Crystal	Symmetry	Case	Method	Relative coherence contribution to the lattice thermal conductivity at room temperature (BTE, machine-learned potential) [%]	Fraction of the scattering of heat-carrying phonons arising from four-phonon (4ph) processes at room temperature in a Boltzmann transport calculation with a machine learning interatomic potential (MLIP) [%]	Λ50 at room temperature (phonon BTE, MLIP) [nm]	Lattice thermal conductivity along the a axis at room temperature from the Boltzmann transport equation with a machine learning interatomic potential [W/(m·K)]	MLIP-BTE κl ∥ b at room temperature [W/(m·K)]	Lattice thermal conductivity along the c axis at room temperature (BTE, MLIP) [W/(m·K)]	observed
SbSiTe3	R-3	temperature: 300	Boltzmann equation in PET-MAD, on a structure that the potential relaxed and DFT didn't	3.46	6.7	38.0	3.69	3.69	0.79	thermal conductivity = 1 W/(m K) (polycrystal, 310 K, less the electrons' part)
rhombohedral GaRhF6	R-3, #148	temperature: 300	Boltzmann equation in PET-OMAD, on a structure that the potential relaxed and DFT didn't	3.00	8.0	40.6	12.24	12.24	17.31	-
tetragonal Ag2ZnGeTe4	I-4, #82	temperature: 300	Boltzmann equation in PET-MAD, on a structure that the potential relaxed and DFT didn't	4.26	19.6	78.2	1.79	1.79	1.89	-
tetragonal In2GeSe	I-42d, #122	temperature: 300	Boltzmann equation in PET-MAD, on a structure that the potential relaxed and DFT didn't	3.00	25.0	81.2	4.27	4.27	4.16	-
CdInSbTe	R3m	temperature: 300	Boltzmann equation in PET-MAD, on a structure that the potential relaxed and DFT didn't	1.04	20.9	138.3	6.05	6.05	5.67	-
Cd2Ge2As3P	C2	temperature: 300	Boltzmann equation in PET-MAD, on a structure that the potential relaxed and DFT didn't	1.00	11.0	203.4	7.89	7.13	7.91	-
orthorhombic Ba3InAs3	Pnma, #62	temperature: 300	Boltzmann equation in PET-MAD, on a structure that the potential relaxed and DFT didn't	13.90	8.7	13.5	0.60	1.66	0.67	-